Q: What does MACE-MPA-0 (machine-learned potential) give for IrPt<sub>2</sub>TiSi<sub>4</sub> [#6]?
A: The lowest optical phonon frequency at Γ (imaginary shown as negative) is 61.10 cm⁻¹.

Task: estimate the PBE+D3(BJ) result for GaS [R-3m] (-2.4% biaxial strain in the (0001) plane).
Answer: cell volume per atom 21.0 Å^3/atom
Measurements on unstrained GaS (P63/mmc) find a volume of 21.57 Å³/atom (diffraction).

Q: What does PET-MAD-S 1.6 (machine-learned potential) give for NaMgP [#186] ((0001) plane strained biaxially by +1.5%)?
A: The cell volume per atom is 25.6 Å^3/atom.

Task: estimate the HSE06@PBE result for LaLuAl2O6 [I-42m] (+1.2% uniaxial strain along [001]).
Answer: calculated bandgap energy 5.51 eV

Q: What does DFT-LDA give for Li2CoGeO4 [P2/m] (+2% uniaxial strain along [010])?
A: The DOS near E<sub>F</sub> (about ±0.2 eV) is 0.460 states/eV per atom, the spin polarization near the Fermi level is -84.52 % and the maximum site-projected spin moment is 2.518 μ_B.

Q: What does PBE+U give for MgCoO2 [Pmn21] (-1% biaxial strain in the (010) plane)?
A: The maximum site-projected spin moment is 2.662 μ_B.

Task: estimate the DFT (PBE) result for Hf<sub>3</sub>ZrO<sub>8</sub> [#15].
Answer: calculated bandgap energy 4.41 eV

Task: estimate the DFT-LDA result for Pb<sub>3</sub>ZrHf<sub>2</sub>O<sub>9</sub> [#65].
Answer: calculated bandgap energy 2.37 eV

Task: estimate the DFT (PBEsol) result for NbCoAl [#38] (-1% axial strain in the [010] direction).
Answer: distance from niobium to the furthest atom in its first coordination sphere 3.249 angstrom and ⟨ε<sub>⊥</sub>⟩ 0.220 %

Q: What does PW91 give for Mn6SnGeC2 [P4/mmm]?
A: The DOS near E<sub>F</sub> (about ±0.2 eV) is 0.723 states/eV per atom, the spin polarization near the Fermi level is -39.76 % and the maximum site-projected spin moment is 1.066 μ_B.

Task: estimate the r2SCAN meta-GGA result for CaPb2 [P63/mmc] (-1% biaxial strain in the (0001) plane).
Answer: a-axis length 5.415 angstrom, length of lattice vector c 7.516 angstrom, density ρ 7.910 g/cm^3, mean distance to the closest neighbouring atom 3.286 angstrom, minimum first-shell distance around Ca 3.522 angstrom and distance from calcium to the furthest atom in its first coordination sphere 3.785 angstrom

Task: estimate the TASK result for BaSrTi<sub>2</sub>O<sub>6</sub> (BST50) [#160] ((0001) plane strained biaxially by +1%).
Answer: calculated bandgap energy 2.98 eV
As measured, Ba0.5Sr0.5TiO3 (alloy, Pm-3m) has an optical gap of 3.2 eV (film, spin-coated at 8000 rpm on Si(100), annealed 850 C, reflectance Tauc plot).

Task: estimate the DFT-LDA result for NbMoS<sub>4</sub> [#187] (+1.5% axial strain in the [11-20] direction).
Answer: calculated bandgap energy 0.00 eV

Task: estimate the r2SCAN+rVV10 result for Na<sub>2</sub>Cu<sub>2</sub>WO<sub>6</sub> [#12] (remark: doubtful).
Answer: hole effective mass m<sub>h</sub>* harmonically averaged over directions 5.197 m0

Q: What does r2SCAN meta-GGA give for SrZn<sub>2</sub>PAs [#99]?
A: The enthalpy of formation is -0.70 eV per atom.

Q: What does DFT (PBE) give for Mo2CoPdSi2 [R-3m] (on the lattice of Mo2CoNiSi2)?
A: The DOS near E<sub>F</sub> (about ±0.2 eV) is 0.709 states/eV per atom.